DFT results

1. B2 CoFe (Pm-3m), -1% [110] uniaxial strain: CHGNet 0.3.0 (machine-learned potential) atomic volume 11.4 Å³/atom [observed: unstrained CoFe (Pm-3m): volume = 11.66 Å³/atom (diffraction)]
2. half-Heusler MgNiBi, under 3 GPa pressure: DFT (r2SCAN) atomic volume 19.2 Å³/atom